DFT results

Within HSE06@PBE, a sheet of hafnium zirconium sulfide HfZrS4 [C2/m] (2 layers) is found to have a calculated band gap of 2.16 eV. The (11-20) surface plane of PbSnSSe [R3m] (6.4 Å film) was studied in DFT-LDA, where its calculated band gap equals 0.50 eV. A sheet of HfSSe [P3m1] (2 layers) was studied in HSE06@PBE, where its calculated band gap equals 1.44 eV. As measured, GaSe (P63/mmc) has a band gap of 2.3 eV (film, 3 layers, 77 K, scanning tunnelling spectroscopy). A sheet of beta-GaSe (1 layer) was studied in PBE+D3, where its calculated band gap equals 2.23 eV.